{"compound": "V₂In", "space_group": "I4/mmm, no. 139", "method": "DFT (r2SCAN)", "average volume per atom [Å³ per atom]": 16}
{"compound": "Pd8Ga2P", "space_group": "P4/mmm", "method": "DFT (r2SCAN)", "average volume per atom [Å³ per atom]": 15}
{"compound": "MgIn₁₁", "space_group": "P4/mmm, no. 123", "method": "DFT (r2SCAN)", "average volume per atom [Å³ per atom]": 26}
{"compound": "Sc₅Ge₂Se₂", "space_group": "Cmce, no. 64", "method": "DFT (r2SCAN)", "average volume per atom [Å³ per atom]": 20}
{"compound": "Ba₂SeF₂", "space_group": "I4/mmm, no. 139", "method": "r2SCAN+rVV10", "average volume per atom [Å³ per atom]": 24}
{"compound": "NiTiO3", "space_group": "P1", "method": "r2SCAN+U", "average volume per atom [Å³ per atom]": 10, "experiment": "NiTiO3 (R-3): volume 10.08 Å³/atom (diffraction)"}
{"compound": "A15 Mo3Pt", "space_group": "Pm-3n", "method": "DFT (r2SCAN)", "average volume per atom [Å³ per atom]": 15, "experiment": "volume 15.50 Å³/atom (diffraction)"}
{"compound": "WMoTe₂Se₂", "space_group": "P-3m1, no. 164", "method": "r2SCAN+rVV10", "average volume per atom [Å³ per atom]": 23}
{"compound": "YMg₃Ni₈", "space_group": "R3m, no. 160", "method": "DFT (r2SCAN)", "average volume per atom [Å³ per atom]": 13}
{"compound": "Y₆Rh₅Ag", "space_group": "Immm, no. 71", "method": "DFT (r2SCAN)", "average volume per atom [Å³ per atom]": 21}
{"compound": "Rb3IrO4", "space_group": "I4/mmm", "method": "DFT (r2SCAN)", "average volume per atom [Å³ per atom]": 20}
{"compound": "Sc₄Ru₃Au", "space_group": "P4/mmm, no. 123", "method": "DFT (r2SCAN)", "average volume per atom [Å³ per atom]": 17}
{"compound": "La₂Cu₂Sn₃", "space_group": "Cmcm, no. 63", "method": "DFT (r2SCAN)", "average volume per atom [Å³ per atom]": 24}
{"compound": "cesium sodium gadolinium chloride (Cs₂NaGdCl₆)", "space_group": "Fm-3m, no. 225", "method": "r2SCAN+rVV10", "average volume per atom [Å³ per atom]": 31}
{"compound": "Sr2CaCu3O6", "space_group": "P4/mmm", "method": "DFT (r2SCAN)", "average volume per atom [Å³ per atom]": 14}
{"compound": "Cs₄VPo₄", "space_group": "P4₂/nmc, no. 137", "method": "r2SCAN+rVV10", "average volume per atom [Å³ per atom]": 51}
{"compound": "TlScSe4", "space_group": "P4/nbm", "method": "r2SCAN+rVV10", "average volume per atom [Å³ per atom]": 25}
{"compound": "B2 potassium iodide", "method": "r2SCAN+rVV10", "average volume per atom [Å³ per atom]": 38, "experiment": "KI (Fm-3m): volume 44.09 Å³/atom (diffraction)"}
{"compound": "Sc2TaIr9", "space_group": "P4/mmm", "method": "DFT (r2SCAN)", "average volume per atom [Å³ per atom]": 15}
{"compound": "SrNi", "space_group": "P6₃/mmc, no. 194", "method": "r2SCAN+rVV10", "average volume per atom [Å³ per atom]": 28}
{"compound": "Fr2PtO2", "space_group": "I4/mmm", "method": "r2SCAN+rVV10", "average volume per atom [Å³ per atom]": 28}
{"compound": "ScHfNi₂Sn₂", "space_group": "P3m1, no. 156", "method": "DFT (r2SCAN)", "average volume per atom [Å³ per atom]": 18}
{"compound": "Rh₄PtZn₅", "space_group": "P4/mmm, no. 123", "method": "DFT (r2SCAN)", "average volume per atom [Å³ per atom]": 13}
{"compound": "Tl₂In₂SnI₆", "space_group": "C2/m, no. 12", "method": "r2SCAN+rVV10", "average volume per atom [Å³ per atom]": 42}